Q: What does DFT (r2SCAN) give for a nickel atom occupying a platinum lattice site (NiPt) (next to 5 Ag and 3 Pt) in orthorhombic Sr2Pt5Ag5 (Pmmm) (1 in 10)?
A: The lattice constant a is 4.502 Å, the lattice constant b is 5.467 Å, the lattice constant c is 9.546 Å, the mean distance from the doped site to its 8 nearest neighbours is 2.671 Å and the change in volume per atom is -1.162 %.

Q: What does optB88-vdW give for a (0001)-oriented surface of rhombohedral CaIrO3 (calcium iridate) (R-3) (4.8 Å film)?
A: The density of states within about 0.2 eV of the Fermi level is 0.730 states/eV per atom, the spin polarisation near the Fermi level is -42.99 % and the largest spin moment on one atom is 0.578 μB.

Task: estimate the rSCAN result for a neutral Ti vacancy (next to 1 Ir, 4 Rh and 9 Ti) in Ti4IrRh (P4/mmm) (24-atom cell, from the pure elements) (remark: doubtful: it includes the strain energy of another functional's geometry).
Answer: formation energy 3.44 eV

Task: estimate the DFT (LDA) result for Janus SnSSe (remark: doubtful: it includes the strain energy of another functional's geometry).
Answer: formation energy -0.41 eV/atom

Q: What does DFT (r2SCAN) give for a (10-10)-oriented surface of rhombohedral CsCaI3 (cesium calcium iodide) (R-3c) (7.5 Å film)?
A: The electron affinity is 1.87 eV.

Q: What does hybrid DFT (HSE06) give for a neutral Se vacancy (site 4 of 8) in Nb2WMoSe8 (P3m1) (36-atom cell, from the pure elements) (remark: doubtful: it includes the strain energy of another functional's geometry)?
A: The formation energy is 3.65 eV.

Task: estimate the DFT (r2SCAN) result for α-tungsten monoboride (I41/amd).
Answer: volume 10.4 Å³/atom
Experiment gives it a volume of 10.27 Å³/atom (diffraction).

Task: estimate the DFT-PBEsol result for orthorhombic ordered Cd0.25Hg0.75Te (Amm2).
Answer: formation energy -0.15 eV/atom